Calculated properties

Crystal, Space group, Case, observed, Method, Remark, Result
AuBiS2, "P3m1, trigonal", -, -, PBEsol, -, formation energy 0.03 eV per atom
In4Se3, "Pnnm, orthorhombic", +3.6% biaxial strain parallel to (001), -, PET-OMAD-S (machine-learned potential), -, "energy relative to the unstrained cell 10.22 meV/atom; mean in-plane stress, positive in tension 1.609 GPa"
ZrMoN2, "P4/mmm, tetragonal", -, -, LDA, -, volume 10.6 Å³ per atom
Ag5PdSn2, "Pmm2, orthorhombic", -, -, PBE, without LO-TO splitting, highest zone-center phonon 155 cm⁻¹
PbHgSeTe, P63mc, +2.4% biaxial strain in the (0001) plane, -, PET-OMAD-S+D3(BJ) (machine-learned potential), -, "energy relative to the unstrained cell 5.940 meV/atom; mean in-plane stress, positive in tension 1.197 GPa"
CdMnS2, "C2/m, monoclinic", -, -, PBE, -, lattice constant a 6.525 Å; lattice constant b 3.751 Å; lattice constant c 6.274 Å; density 5.006 g/cm³; mean distance to the nearest neighbour 2.638 Å; β of the conventional cell 90.25 °
InSbAl2As4, "Pm, monoclinic", -, -, LDA, -, volume 25.5 Å³ per atom
TeI2, "P42/mnm, tetragonal", -, -, rSCAN, -, electron effective mass 0.55 electron masses
NbSe2, "R-3m, rhombohedral", in the unit cell of NbS2, -, r2SCAN+rVV10, -, density of states within about 0.2 eV of the Fermi level 0.534 states/eV per atom; mean Fermi velocity 5.237 10⁵ m/s
FeAlO3, "R32, rhombohedral", -, -, rigid-ion Morse (force field), without LO-TO splitting, highest zone-center phonon 891 cm⁻¹
Ba4Hf3ZrO10S2, "P4mm, tetragonal", +1% biaxial strain parallel to (001), -, PBE, -, strain normal to the (001) plane -0.610 %
HgBiO2, "P4mm, tetragonal", pressure: 2 GPa, -, PBE, -, density of states within about 0.2 eV of the Fermi level 1.030 states/eV per atom; mean Fermi velocity 1.533 10⁵ m/s
trigonal Se, P3221, "+1% biaxial strain in the (0001) plane, other dimensions held", -, PBE+D3(BJ), -, "energy relative to the unstrained cell 0.532 meV/atom; mean in-plane stress, positive in tension 0.409 GPa"
Ga5PAs4, "I-4m2, tetragonal", -, "GaP0.2As0.8 (alloy, F-43m): band gap 1.67 eV (polycrystal, 1e+17 carriers per cm³, 300 K, direct, electroreflectance)", HSE06, -, calculated smallest direct gap 1.274 eV
fcc Fe, Fm-3m, -, "bulk modulus 127 GPa (fcc, zero-pressure term of linear pressure fit, synchrotron X-ray diffraction)", PBE, not the ground state, bulk modulus 210 GPa
cubic perovskite SrTiO3, -, -, "highest zone-centre phonon 546 cm⁻¹ (cubic perovskite, earlier experimental reports)", r2SCAN+rVV10, without LO-TO splitting, highest zone-center phonon 543 cm⁻¹
WSeTe, -, "2D sheet, strained +0.8% along both in-plane axes", -, PBE, doubtful, ionization energy 5.30 eV
InAlN2, "P3m1, trigonal", "(0001) plane strained biaxially by +1%, remaining dimensions unchanged", "Al0.5In0.5N (alloy, wurtzite, P63mc): optical gap 2.56 eV (film, sputtered on sapphire, degenerate n-type 10^20-10^21 cm-3, Burstein-Moss shifted)", PBE+D3, -, calculated smallest direct gap 0.901 eV
AgBr, -, 2D sheet, -, PBEsol+SOC, -, ionization energy 6.21 eV
SnCdO2, "P4mm, tetragonal", in the unit cell of SnZnO2, -, HSE06@PBE, -, calculated band gap 0.98 eV
HfZrSe4, "I-4m2, tetragonal", -, -, MACE-MPA-0 (machine-learned potential), -, volume 27.5 Å³ per atom
Si2C, "Fd-3m, cubic", -, -, PBE, -, density of states within about 0.4 eV of the Fermi level 0.263 states/eV per atom
B1 BaTe, -, -, volume 42.62 Å³/atom (diffraction), AM05, -, volume 42.8 Å³ per atom
fluorite-type NbH2, "Fm-3m, cubic", -, -, PBE, -, elastic constant C44 89.28 GPa; Poisson's ratio (Hill average) 0.303; longitudinal speed of sound in a polycrystal 6.576 km/s; transverse speed of sound in a polycrystal 3.496 km/s; elastic Debye temperature 584.5 K
KPdF3, Pm-3m, -, -, SevenNet-0 (machine-learned potential), -, shear modulus (Hill average) 17.22 GPa; Young's modulus (Hill average) 47.36 GPa; elastic constant C11 99.87 GPa; elastic constant C12 45.04 GPa; elastic constant C44 12.50 GPa; Poisson's ratio (Hill average) 0.375
V5B2Si, "I4/mcm, tetragonal", -0.8% biaxial strain parallel to (100), unstrained V5B2Si (I4/mcm): volume 11.38 Å³/atom (diffraction), PET-OMat-S (machine-learned potential), -, volume 11.1 Å³ per atom
Zr4CrC2N3, "I4/mmm, tetragonal", -, -, SevenNet-0 (machine-learned potential), -, formation energy -1.09 eV per atom
WMoRh3Al7, "P312, trigonal", -, -, LDA, -, calculated band gap 0.00 eV
SmLa, "R-3m, rhombohedral", "+1.5% [1-100] uniaxial strain, lateral dimensions fixed", -, PET-OMat-S (machine-learned potential), -, "energy relative to the unstrained cell 1.221 meV/atom; uniaxial stress, positive in tension 0.731 GPa"
AlSb, F-43m, +1.6% uniaxial strain along [110], -, PBE+D3(BJ), -, lowest optical phonon at the zone centre (negative if imaginary) 313.3 cm⁻¹
YInSc2O6, R32, -, -, SevenNet-0 (machine-learned potential), -, volume 12.8 Å³ per atom
Nb3TiN4, "P-6m2, hexagonal", -2% biaxial strain parallel to (0001), -, PBE, -, lattice constant a 2.889 Å; lattice constant c 11.41 Å; density 7.704 g/cm³; mean distance to the nearest neighbour 2.187 Å; shortest distance from Ti to its first shell of neighbours 2.164 Å; longest distance from Ti to its first shell of neighbours 2.164 Å